DFT results

We ran PBE on TaNbO5(100) (Pmn2_1) (5.8 Å film) and found that its average distance from each atom to its closest neighbor is 1.877 Å, its vertical distance between the film's topmost and bottommost nuclei is 5.164 Å and its minimum nearest-neighbour distance is 1.801 Å.
Measurements on unstrained NaRhO2 (R-3m) find a = 3.097, c = 15.527 Å (diffraction). When O3-NaRhO2 (R-3m) (under -3% of biaxial strain in the (0001) plane) is calculated with PBEsol, the a is 3.028 Å and the unit-cell edge length c is 15.68 Å.
We ran PBE on a P-for-B substitution (site 3 of 4) in Fe3CoB4 (Pm) (12.5% P) and found that its density of states N(E) averaged over approximately E_F ± 0.4 eV is 0.770 states/eV per atom, its spin polarisation of the electronic states near the Fermi level is -51.06 %, its total magnetic moment per cell is 4.832 Bohr magnetons and its largest local magnetic moment (spin contribution) is 1.135 Bohr magnetons.
We ran HSE06@PBE on InGaSe2 (P63mc) and found that its computed direct band gap is 1.064 eV.
When Al substituting for Zn in CaZn2As2 (P-3m1) (1 in 12) is calculated with PBE, the substitution energy is 0.34 eV.
We ran MS2 on Sb substituting for Ge in Ge2SiN4 (I-42d) (1 in 8) and found that its total magnetic moment per cell is 0.926 Bohr magnetons and its largest local magnetic moment (spin contribution) is 0.163 Bohr magnetons.
We ran PBE on ZrTiPt2Si4 (Pm) and found that its formation energy per atom is -0.53 eV atom⁻¹.
We ran r²SCAN+rVV10 on zinc-blende boron phosphide(110) (F-43m) (16.1 Å film) and found that its electron affinity is 5.11 eV.
We ran PBEsol on ordered Cd0.5Zn0.5O (R3m) and found that its cell volume per atom is 13.8 Å³/atom.
Experimentally, ZrO2 (tetragonal, P42/nmc) has a smallest direct gap of 5.87 eV (film, nanostructure, 5 nm layers in Al2O3 nanolaminate, Al2O3 absorption subtracted, optical transmission and reflection). When tetragonal zirconia(100) (5.4 Å film) is calculated with LDA, the computed direct band gap is 2.405 eV.
When LaAgCu (P-6m2) is calculated with PBE, the a is 4.577 Å, the unit-cell edge length c is 3.832 Å, the D_calc is 7.413 g/cm³, the average distance from each atom to its closest neighbor is 2.850 Å and the minimum nearest-neighbour distance is 2.643 Å.
We ran LDA on GeSi2N4 (R3m) and found that its a is 5.551 Å and its unit-cell edge length c is 13.67 Å.